cadmium tetraphosphide (space group P21/c) | DFT-PBE | average volume per atom 21.1 Å³/atom; vs observed: volume 20.67 Å³/atom (diffraction)
Rb2NaCeI6 (space group Fm-3m) | r²SCAN+U | average volume per atom 47.9 Å³/atom
U3ZrP2N4 (space group P-3m1) | DFT-r2SCAN | average volume per atom 16.1 Å³/atom
YCBr (space group C2/m) | r²SCAN+rVV10 | average volume per atom 21.4 Å³/atom
MgMn2Cl6 (space group Pnnm) | r²SCAN+U | average volume per atom 22.4 Å³/atom
Mg5Po3Te2 (space group Cmc21) | r²SCAN+rVV10 | average volume per atom 35.6 Å³/atom
ZnBe2N2 (space group P-4m2) | DFT-HSE06 | average volume per atom 8.4 Å³/atom
LiMnFeO4 (space group Cc) | r²SCAN+U | average volume per atom 9.7 Å³/atom
Nb2B2H (space group Pmmn), no spin | DFT-r2SCAN | average volume per atom 9.8 Å³/atom
sodium cyanate (space group Pmn21) | DFT-r2SCAN | average volume per atom 13.5 Å³/atom
Sr2EuSnS4 (space group Cmmm) | DFT-r2SCAN | average volume per atom 26.6 Å³/atom
H6Si5O7 (space group C2) | DFT-PBE | average volume per atom 20.5 Å³/atom
GdPa2Sb3 (space group P63/mmc) | DFT-PBE | average volume per atom 30.3 Å³/atom
Ni2VSe4 (space group C2/m) | r²SCAN+rVV10 | average volume per atom 17.7 Å³/atom
Fe4Co2Ni2C (space group I4/mmm) | DFT-r2SCAN | average volume per atom 10.9 Å³/atom
LiAg2F6 (space group Pc) | DFT-r2SCAN | average volume per atom 13.1 Å³/atom